{"formula": "HfTaC2", "sg": "P4/mmm", "xc": "PET-OMAD-S (machine-learned potential)", "volume [Å³/atom]": 11.5}
{"formula": "zinc-blende TeZn", "case": "+1% biaxial strain in the (001) plane, other dimensions held", "xc": "Stillinger-Weber (force field)", "energy relative to the unstrained cell [meV/atom]": 1.995, "mean in-plane stress, positive in tension [GPa]": 1.117}
{"formula": "cubic AsB", "case": "+2.25% biaxial strain in the (001) plane", "lab value": "unstrained AsB (F-43m): smallest direct gap 4.12 eV (298 K, ellipsometry)", "xc": "PBEsol", "computed smallest direct gap [eV]": 2.876}
{"formula": "trigonal AlBN2", "sg": "P3m1", "case": "-1.5% uniaxial strain along [1-100]", "xc": "r²SCAN", "computed band gap [eV]": 4.72}
{"formula": "wurtzite AlN", "sg": "P63mc", "case": "+1.2% biaxial strain in the (0001) plane", "xc": "r2SCAN+D4", "energy relative to the unstrained cell [meV/atom]": 4.297, "mean in-plane stress, positive in tension [GPa]": 5.705}
{"formula": "antifluorite Na2S", "sg": "Fm-3m", "case": "+3% biaxial strain in the (110) plane", "lab value": "unstrained Na2S (Fm-3m): volume 23.39 Å³/atom (diffraction)", "xc": "PBEsol", "volume [Å³/atom]": 23.8}
{"formula": "cubic Laves phase Al2Y", "xc": "r²SCAN", "volume [Å³/atom]": 20.2}
{"formula": "3C-CSi", "case": "+1% biaxial strain in the (001) plane", "lab value": "unstrained CSi (3C, F-43m): smallest direct gap 6.0 eV (298 K)", "xc": "GW (G₀W₀@PBE)", "computed smallest direct gap [eV]": 5.560}
{"formula": "AgAl5", "sg": "P2/m", "xc": "PBEsol", "lowest optical phonon at the zone centre (negative if imaginary) [cm⁻¹]": 75.75, "electron-phonon coupling constant λ": 0.471, "electrons' mean free path at 300 K [nm]": 13.06}
{"formula": "gamma-CMo", "sg": "P-6m2", "lab value": "CMo (hexagonal): resistivity 50 μΩ cm; CMo (phase not stated): electron–phonon coupling constant 0.67", "xc": "PBEsol", "resistivity from phonons at 300 K (in the basal plane) [μΩ cm]": 7.230, "resistivity from phonons at 300 K (along c) [μΩ cm]": 8.527, "electron-phonon coupling constant λ": 0.174, "electrons' mean free path at 300 K [nm]": 23.28}
{"formula": "L12 HfRh3", "case": "-1.2% biaxial strain in the (001) plane", "xc": "PBE+SOC", "density of states within about 0.2 eV of the Fermi level [states/eV per atom]": 0.853, "mean Fermi velocity [10⁵ m/s]": 4.373}
{"formula": "trigonal Al3N2P", "sg": "P3m1", "xc": "PBE", "energy of formation [eV/atom]": -0.84}